HSE06 run on In2BP2As (P3m1) finished: calculated bandgap = 0.00 eV
MACE-MPA-0 (machine-learned potential) run on monoclinic CoAgCu2 (C2/m, monoclinic) finished: polycrystalline shear modulus in the Voigt-Reuss-Hill approximation = 46.17 GPa, Young's modulus (Voigt–Reuss–Hill average) = 123.8 GPa, Hill-averaged Poisson ratio = 0.340, longitudinal wave velocity of the polycrystalline aggregate = 4.571 km s⁻¹, polycrystalline shear wave velocity = 2.249 km s⁻¹, Debye temperature (elastic) = 316.8 K
r2SCAN+rVV10 run on orthorhombic TaNb2N3 (Immm, orthorhombic), under an applied pressure of 4 GPa finished: calculated bandgap = 0.00 eV
LDA run on tetragonal CuGaSe2 (I41/amd, tetragonal) finished: DOS near EF (about ±0.2 eV) = 0.404 states/eV per atom, relative energy vs. the I-42d polymorph = 191.1 meV per atom
LDA run on orthorhombic EuZnSiSe4 (Ama2, orthorhombic) finished: lattice parameter a = 10.43 Å, lattice parameter b = 6.104 Å, c = 10.38 Å, density = 5.645 g cm⁻³, nearest-neighbor distance averaged over all atoms = 2.420 Å, minimum first-shell coordination distance d_min of Si = 2.290 Å
rigid-ion Morse (force field) run on TiSiO4 (Fmmm) finished: polycrystalline shear modulus in the Voigt-Reuss-Hill approximation = 23.17 GPa, Young's modulus (Voigt–Reuss–Hill average) = 64.45 GPa, Hill-averaged Poisson ratio = 0.391, longitudinal wave velocity of the polycrystalline aggregate = 8.327 km s⁻¹, polycrystalline shear wave velocity = 3.524 km s⁻¹, Debye temperature (elastic) = 431.6 K
r2SCAN run on orthorhombic Zr5TiN6 (Pmmm, orthorhombic) finished: DOS near EF (about ±0.4 eV) = 0.337 states/eV per atom
revPBE run on rhombohedral B2CS (R3m, rhombohedral), (11-20) in-plane biaxial strain of +2.4% finished: calculated lowest direct band-gap energy E_dir = 2.721 eV
r2SCAN run on hexagonal CaAgGe (P-62m, hexagonal) finished: lattice parameter a = 7.078 Å, c = 4.446 Å, density = 5.695 g cm⁻³, nearest-neighbor distance averaged over all atoms = 2.850 Å, minimum first-shell coordination distance d_min of Ag = 2.749 Å, longest center-to-vertex distance in the Ag coordination polyhedron = 3.448 Å
PBEsol run on trigonal Sn3C (P-3m1, trigonal) (remark: doubtful: it includes the strain energy of another functional's geometry) finished: E_form = 0.70 eV per atom
PBE+D3(BJ) run on Cs3CuO (P63/mmc), +0.5% uniaxial strain along [1-100] finished: atomic volume = 37.4 Å³ per atom
PBEsol run on Pb5SSeTe3 (I4mm) finished: calculated bandgap = 0.46 eV
PBEsol run on Al2NbRu3 (P4/mmm) finished: density = 8.887 g cm⁻³, nearest-neighbor distance averaged over all atoms = 2.617 Å, lattice parameter a = 3.061 Å, c = 8.975 Å, avg. NN distance at the Al site (8 neighbors) = 2.621 Å
PBEsol run on orthorhombic TaNi3Cu3Ga (Pmmm, orthorhombic), -0.8% strain applied along the [100] axis (remark: doubtful) finished: uniaxial stress (+ tensile, − compressive) = -0.254 GPa
MACE-MPA-0 (machine-learned potential) run on orthorhombic Hf2Mo2CN (Cmmm, orthorhombic), (010) in-plane biaxial strain of +1% finished: strain energy per atom = 3.610 meV per atom, mean in-plane normal stress in the tension-positive convention = 4.024 GPa
HSE06@PBE run on orthorhombic ordered Ge0.25Si0.75O2 (Cmmm, orthorhombic), (001) in-plane biaxial strain of -0.8% finished: calculated lowest direct band-gap energy E_dir = 6.040 eV
PBEsol run on Fe2Co2PtNi (Amm2), +1.2% biaxial strain in the (010) plane finished: longest center-to-vertex distance in the Fe coordination polyhedron = 2.577 Å, lattice strain perpendicular to the (010) planes = -1.487 %
PBEsol run on SrTiO3 (Amm2) finished: calculated lowest direct band-gap energy E_dir = 2.489 eV; vs measured: SrTiO3 (cubic perovskite, Pm-3m): smallest direct gap = 3.77 eV (single crystal, 300 K, spectroscopic ellipsometry)
GW (G0W0@PBE) run on cubic Cs2GeCl6 (Fm-3m, cubic) finished: calculated bandgap = 4.82 eV
PBE run on tetragonal K3Fe2Cl7 (I4/mmm, tetragonal) finished: maximum spin magnetic moment on a single atom = 3.485 μB
PBE+U run on rhombohedral Li2BiNbO6 (R3, rhombohedral) finished: calculated lowest direct band-gap energy E_dir = 1.760 eV
LAK run on tetragonal HfW2VO8 (P-4m2, tetragonal) (remark: doubtful: it includes the strain energy of another functional's geometry) finished: E_form = -2.63 eV per atom
r2SCAN run on tetragonal MgLaLuO4 (I4mm, tetragonal), under an applied pressure of 6 GPa finished: electron effective mass = 0.54 m_e
optB88-vdW run on 1T-NbSe2 finished: atomic volume = 22.6 Å³ per atom; vs measured: NbSe2 (P-6m2): volume = 21.56 Å³/atom (diffraction)